Calculations on Cs2Ca6Au2PbSb3 (P4mm, no. 99) with r2SCAN+rVV10 yield a density of 5.32 g/cc, an E_hull (compound itself excluded from the hull) of 41 meV per atom, a cohesive energy per atom of 3.35 eV per atom and a total density of states (TDOS) at EF of 0.10 per eV per atom.
With r2SCAN+rVV10, we obtain for Pb(SO4)F2 (P21/c) an enthalpy of formation of -1.51 eV per atom.
With derived from HSE06, and from the study of self-trapping (r2SCAN+rVV10, with the carrier's self-interaction removed), we obtain for Cs3Cu2Cl5 (Pnma, no. 62) a computed energy gap minus the level depth of the self-trapped hole polaron of 2.94 eV.
Calculations on ferberite (FeWO4) with DFT-r2SCAN yield a mean atomic volume of 11.0 Å³/atom. Measurements on it find a volume of 11.25 Å³/atom (diffraction).
Calculations on La2O2(O2) (P-1) with DFT-r2SCAN yield a bulk modulus B of 96 GPa.
With DFT-r2SCAN, we obtain for the (0 0 1) surface of Sc2CoGa (Amm2, no. 38) a surface energy σ of 1.12 J/m^2.
With DFT-HSE06, we obtain for ScTaO4 (I4_1md, no. 109) a computed band gap of 4.84 eV.
Calculations on Cs2Au2SnS4 (Fddd) with r2SCAN+rVV10 yield a density of 5.66 g/cc, an E_hull (compound itself excluded from the hull) of -35 meV per atom and a cohesive energy per atom of 3.61 eV per atom.